* calcite-type indium borate [No. 167]: DFT (r2SCAN) mean linear thermal expansion (100 K) 1.6 ppm/K, mean linear thermal expansion (200 K) 3.8 ppm/K, mean linear thermal expansion (300 K) 4.9 ppm/K, mean linear thermal expansion (400 K) 5.6 ppm/K, mean linear thermal expansion (500 K) 6.0 ppm/K, mean linear thermal expansion (700 K) 6.5 ppm/K
* AlAgSiSe4 [No. 82], positive charge carriers (holes): r2SCAN with spin–orbit coupling Seebeck coefficient at 900 K (doping 1e+18 per cm³) 767 μV/K, Seebeck coefficient at 900 K (doping 1e+19 per cm³) 569 μV/K, Seebeck coefficient at 900 K (doping 1e+20 per cm³) 372 μV/K, Seebeck coefficient at 900 K (doping 1e+21 per cm³) 179 μV/K
* wolframite-type manganese molybdate, at 300 K: r2SCAN+U cubic forces at classical thermal displacements percent of harmonic 15, four phonon percent of heat carrying phonons scattering 6, tunnelling percent of conductivity 8
* copper(II) bromide (CuBr2) [No. 12]: r2SCAN+rVV10 and HSE06 static permittivity 7.1; vs expt.: static permittivity 8.1 (single crystal, along c, 80 K, capacitance at 100 kHz)
* NdLi3Sb2 [No. 164]: r2SCAN with spin–orbit coupling (remark: The undoped crystal's own electrons and holes change the coefficient by 10 μV/K or more up to 10¹⁹ per cm³ at 300 K, up to 10²⁰ at 600 K and up to 10²⁰ at 900 K, and the second set's often at heavier doping and lower temperature too. Those values, of which some even have their sign reversed, hang on the overlap, and on giving electrons and holes the same relaxation time. r2SCAN can close a real gap. In the DFT code and without spin-orbit coupling, HSE06 gives these bands a gap of 0.07 eV) undoped Seebeck coefficient (300 K) -38 μV/K, undoped Seebeck coefficient (600 K) -36 μV/K, undoped Seebeck coefficient (900 K) -31 μV/K
* MnGeTeO6 [No. 149], at 300 K: r2SCAN+U frequency below which heat is carried (50%) 89 cm-1, frequency below which heat is carried (90%) 224 cm-1
* GaZnAsS [No. 160], at 300 K: DFT (r2SCAN) frequency below which heat is carried in 100 nm grains (50%) 72 cm-1, frequency below which heat is carried in 100 nm grains (90%) 125 cm-1
* SrV7O12 [C2/m]: r2SCAN+U nearest neighbours (V–O) 1.94 Å, nearest neighbours (Sr–O) 2.67 Å